Experiment gives Se (P3121) a volume of 26.10 Å³/atom (diffraction).
Q: What does PBE+D3(BJ) give for elemental selenium (Se) [P3121]?
A: The mean atomic volume is 24.4 Å³/atom.

Q: What does LDA give for Hf6C5 [C2/m] (+2.4% biaxial strain in the (001) plane)?
A: The mean atomic volume is 13.5 Å³/atom.

Q: What does r²SCAN+D4 give for ordered GaSe0.5S0.5 [P63mc]?
A: The mean atomic volume is 23.1 Å³/atom.

Q: What does PBE+D3 give for Al2GaAs3 [I-4m2]?
A: The mean atomic volume is 23.3 Å³/atom.

Q: What does GGA-PBE give for Pb2Sn2SeSTe2 [Pm] (+0.5% biaxial strain in the (001) plane)?
A: The mean atomic volume is 31.1 Å³/atom.

Q: What does GGA-PBEsol give for BaSnO2S [P4/mmm] (at 3 GPa)?
A: The mean atomic volume is 17.3 Å³/atom.

Q: What does EAM (force field) give for NiCu2Al3 [P4/mmm] (remark: doubtful: it relaxed to a cell whose proportions differ from the given one's by over 8%)?
A: The mean atomic volume is 14.5 Å³/atom.

Experiment gives GeTe (Fm-3m) a volume of 27.27 Å³/atom (diffraction).
Task: estimate the LDA result for rhombohedral germanium(II) telluride.
Answer: mean atomic volume 26.0 Å³/atom

Task: estimate the GGA-PBEsol result for ordered Cd0.5Zn0.5S [P3m1].
Answer: mean atomic volume 21.9 Å³/atom

Task: estimate the WC result for Pd5RuGe3 [Amm2].
Answer: mean atomic volume 15.0 Å³/atom

Task: estimate the LDA result for Pt2PdNiSi4 [Pm].
Answer: mean atomic volume 13.9 Å³/atom

Task: estimate the GGA-PBEsol result for Sn5Si7 [Cm].
Answer: mean atomic volume 25.5 Å³/atom

Q: What does PET-OMAD-S (machine-learned potential) give for ordered Hf0.5Zr0.5O2 [Pc] (-1.6% biaxial strain in the (001) plane)?
A: The mean atomic volume is 10.8 Å³/atom.

Q: What does GGA-PBE give for Na2PtO6 [R-3] (at 3 GPa)?
A: The mean atomic volume is 11.3 Å³/atom.

When CsAuO (I4/mmm) is measured, the volume is 26.54 Å³/atom (diffraction).
Q: What does GGA-PBEsol give for CsAuO [Cmcm]?
A: The mean atomic volume is 29.7 Å³/atom.

Task: estimate the rSCAN result for hexagonal niobium diboride (at 10 GPa).
Answer: mean atomic volume 8.9 Å³/atom